Simulation summary

Compound; Symmetry; Functional; Volume [Å³ per atom]; measured
cubic perovskite NbSrO₃; -; PBE; 13.3; NbSrO3 (Pnma): volume = 13.07 Å³/atom (diffraction)
Sn₃Co₉Sc₃Si₂; P6̄2m, no. 189; PBE; 14.2; -